DFT results

BEEF-vdW gives UO (Fm-3m, cubic) a net magnetic moment μ of 1.1 Bohr magnetons per atom.
HSEsol predicts that kamiokite (Mo3Fe2O8) has a calculated smallest direct band-gap energy E_g,dir of 1.88 eV. In experiments on it, the band gap is 1.08 eV (300 K, ellipsometry).
B3LYP gives B2 CsBr a mean atomic volume of 44 Å³ per atom.
HSE06+D3 predicts that NbSe3 (P2_1/m, monoclinic) has a heat of formation of -0.8 eV/atom.
B3LYP predicts that InBiBa2S5 (Cmc2_1, orthorhombic) has a mean atomic volume of 29 Å³ per atom. When InBiBa2S5 (Cmc21) is measured, the volume is 27.36 Å³/atom (293 K, diffraction).
r2SCAN+rVV10 predicts that spinel CoCr2O4 (Fd-3m) has a heat of formation of -2.2 eV/atom. Experiment gives it a formation enthalpy of -1430 kJ/mol (298 K, thermochemical tables).
BEEF-vdW gives antiferroelectric orthorhombic HfPbO3 an effective isotropic shear modulus μ of 75.2 GPa, a Young's modulus (isotropic average) of 187 GPa, a Poisson's ratio (polycrystalline average) of 0.244, a stiffness matrix element C11 of 189 GPa, a stiffness matrix element C12 of 75.5 GPa and a stiffness matrix element C13 of 55.2 GPa.
rev-vdW-DF2 predicts that L12 Au3Pd (Pm-3m, cubic) has a mean atomic volume of 17 Å³ per atom.